[mBEEF] TiMnIrZn (110) (F-43m, No. 216), 8.5 Å thick film (remark: doubtful): work function = 4.6 eV
[HSE06] Hf4Ti3C2N5 (R3m), Bi substituting for Hf (site 2 of 4), 8.33% Bi: density of states within about 0.4 eV of the Fermi level = 0.218 states/eV per atom
[HSE06] Al2O3 (Pbcn), Mo substituting for Al, 6.25% Mo: calculated widest gap near the Fermi level = 3.822 eV, calculated gap between filled and empty levels = 3.822 eV, net spin moment of the cell = 3 μB [lab value: undoped Al2O3 (α (sapphire), R-3c): band gap = 8.8 eV]
[HSE06] ThTlTe2Br (010) (P21/m, No. 11), 6.7 Å thick film: calculated smallest direct gap = 1.910 eV
[HSE06] ordered BaPd3Ga0.5Al0.5 (11-20) (R-3, No. 148), 13.3 Å thick film: calculated band gap = 0.0 eV
[DD-r2SCANH] CaZn3F8 (Cm): calculated widest gap near the Fermi level = 9.933 eV, calculated gap between filled and empty levels = 9.933 eV
[LDA] LiGaAs2O7 (C2, No. 5), neutral point defect Ga(i), 33-atom cell, μi = μi(pure element) (remark: doubtful: it includes the strain energy of another functional's geometry): formation energy = 0.9 eV
[r2SCAN] K4Pd2H6BrCl (Imm2, No. 44): electron effective mass = 0.73 m_e
[r2SCAN+SOC] La5Zn2Sn (I4/mcm, No. 140), neutral point defect V(La) (14-fold site), 32-atom simulation cell: density of states within about 0.4 eV of the Fermi level = 1.145 states/eV per atom
[PBEsol] Mo2Ga2C (P63/mmc): bulk modulus = 169 GPa [lab value: bulk modulus = 139 GPa (synchrotron X-ray diffraction in a diamond anvil cell)]
[HSE06] θ-manganese mononitride (I4/mmm, No. 139), point defect In(Mn), 1 in every 16 substituted: density of states within about 0.4 eV of the Fermi level = 0.186 states/eV per atom, spin polarisation near the Fermi level = 15.66 %, net spin moment of the cell = 4.588 μB, largest spin moment on one atom = 3.784 μB
[v2-sregTM] HfZr2C3, film with its surfaces parallel to the (10-10) planes, approximately 11 Å thick, {211} in cubic notation: work function = 3.6 eV
[HISS] Ag8Cu (0001) (R-3, No. 148), 13.8 Å thick film: work function = 4.3 eV
[LAK] YSc3BiTe3 (Amm2): density of states within about 0.4 eV of the Fermi level = 0.661 states/eV per atom
[PBEsol] YPd4Al3 (R-3m), Ga substituting for Al (7-fold site), 1 in 12: substitution energy = 0.3 eV
[v2-sregTM] BaZn2InSn (100) (P4/nmm, No. 129), 9.3 Å thick film (remark: doubtful): density of states within about 0.2 eV of the Fermi level = 0.404 states/eV per atom
[LDA] InGaSe3 (P21/m): calculated widest gap near the Fermi level = 0.324 eV, calculated gap between filled and empty levels = 0.324 eV
[rev-vdW-DF2] Cu2MoCl6 (R-3, No. 148): calculated band gap = 0.0 eV
[PBEsol] RbGdO2 (R-3m), (11-20) surface, 5.3 Å film: surface energy = 1.1 J/m2
[r2SCAN] barium boride (BaB6) (Pm-3m, No. 221), (110) surface, 6.0 Å thick film: electron affinity = 4.3 eV
[PBEsol] Ag2CuAl2 (10-11) (R-3m, No. 166), 9.9 Å thick film: calculated band gap = 0.0 eV
[r2SCAN+rVV10] Sn2As2Se5 (P-3m1, No. 164), point defect Br(Se) (next to 3 As), 1 in every 20 substituted (remark: doubtful: the cells may differ in a second way, such as a distortion that only some of them made, so their differences needn't come from the stated change): lattice constant c = 16.96 Å, change in volume per atom = 4.842 %
[HSE06] Ra2AuO3, (001) film, about 13 Å thick (on the ordered crystal's own axes), with Sr for the outermost Ra: work function = 2.2 eV
[r2SCAN] HfTa2Al2, film with its surfaces parallel to the (100) planes, film thickness ~11 Å, plane indexed on the ordered lattice: work function = 4.1 eV